crystal & symmetry & system & functional & remark & result & measured \\
\hline
monoclinic MgSc$_{2}$S$_{4}$ & C2/m & - & hybrid DFT (HSE06) & - & calculated minimum direct energy gap 2.20 eV & MgSc2S4 (Fd-3m): band gap 3.0 eV (powder, 300 K, optical) \\
Gd3O4 & Pmn21 & - & DFT (r2SCAN) & - & calculated minimum direct energy gap 0.79 eV & - \\
rhombohedral Fe$_{6}$SeO$_{12}$ & R$\bar{3}$ & - & hybrid DFT (HSE06) & - & calculated minimum direct energy gap 3.12 eV & - \\
monoclinic CrMoO$_{4}$ & C2/m & - & r²SCAN+U & - & calculated minimum direct energy gap 1.40 eV & - \\
Sc2MoO5 & C2/m & - & hybrid DFT (HSE06) & - & calculated minimum direct energy gap 1.32 eV; density 4.84 g cm⁻³ & - \\
tetragonal BaAg$_{2}$O$_{2}$ & I4$_{1}$/amd & - & hybrid DFT (HSE06) & - & calculated minimum direct energy gap 3.06 eV & - \\
tetragonal K$_{2}$SrRu$_{2}$O$_{7}$ & I4/mmm & - & hybrid DFT (HSE06) & - & calculated minimum direct energy gap 1.87 eV & - \\
cubic TmHf$_{3}$O$_{3}$N$_{3}$ & I2$_{1}$3 & - & hybrid DFT (HSE06) & 4f levels left out & calculated minimum direct energy gap 4.12 eV & - \\
monoclinic YMoSbO$_{7}$ & P2$_{1}$/c & - & r²SCAN+rVV10 & - & calculated minimum direct energy gap 2.58 eV & - \\
monoclinic NaMnMoO$_{4}$F & C2/c & - & hybrid DFT (HSE06) & - & calculated minimum direct energy gap 3.31 eV; calculated energy gap including spin-orbit interaction 3.24 eV & - \\
cubic CsPF$_{6}$ & F$\bar{4}$3m & - & hybrid DFT (HSE06) & - & calculated minimum direct energy gap 9.55 eV & - \\
triclinic SrBS$_{3}$ & P$\bar{1}$ & spin polarisation off & DFT (r2SCAN) & - & calculated minimum direct energy gap 1.67 eV & - \\
wurtzite AlN & - & - & hybrid DFT (HSE06) & - & calculated minimum direct energy gap 5.60 eV & band gap 6.0 eV (hexagonal) \\
monoclinic Ru(SCN)$_{2}$ & C2/m & - & hybrid DFT (HSE06) & - & calculated minimum direct energy gap 2.45 eV & - \\
trigonal Na$_{6}$Cd$_{2}$O$_{2}$(O$_{2}$)$_{3}$ & P3m1 & - & hybrid DFT (HSE06) & - & calculated minimum direct energy gap 1.84 eV; calculated energy gap including spin-orbit interaction 1.83 eV & - \\
MnSn2O6 & P42/mnm & - & r²SCAN+U & - & calculated minimum direct energy gap 1.68 eV & - \\
tetragonal PbBiOF$_{3}$ & P4/nmm & - & hybrid DFT (HSE06) & - & calculated minimum direct energy gap 4.61 eV & - \\
SnS & P213 & - & hybrid DFT (HSE06) & - & calculated minimum direct energy gap 2.16 eV & SnS (orthorhombic, Pnma): smallest direct gap 1.3 eV (approximate) \\
rhombohedral Mg$_{3}$MnO$_{4}$ & R$\bar{3}$m & - & hybrid DFT (HSE06) & - & calculated minimum direct energy gap 4.25 eV; density 4.12 g cm⁻³; E$_{compound}$ − E$_{competing}$ phases 18 meV atom⁻¹ & - \\
tetragonal RaTe$_{3}$ & P$\bar{4}$2$_{1}$m & - & hybrid DFT (HSE06) & - & calculated minimum direct energy gap 1.60 eV; calculated energy gap including spin-orbit interaction 1.39 eV & - \\
trigonal Ge$_{2}$TeO$_{6}$ & P$\bar{3}$1m & - & hybrid DFT (HSE06) & - & calculated minimum direct energy gap 3.19 eV & - \\
tetragonal BaMgAsF & P4/nmm & - & hybrid DFT (HSE06) & - & calculated minimum direct energy gap 2.20 eV; calculated energy gap including spin-orbit interaction 2.10 eV & - \\
orthorhombic FeSc$_{3}$O$_{6}$ & Ibca & - & r²SCAN+U & - & calculated minimum direct energy gap 2.96 eV & - \\
YNiO3 & P21/c & - & r²SCANh & - & calculated minimum direct energy gap 1.48 eV; density 6.20 g cm⁻³ & - \\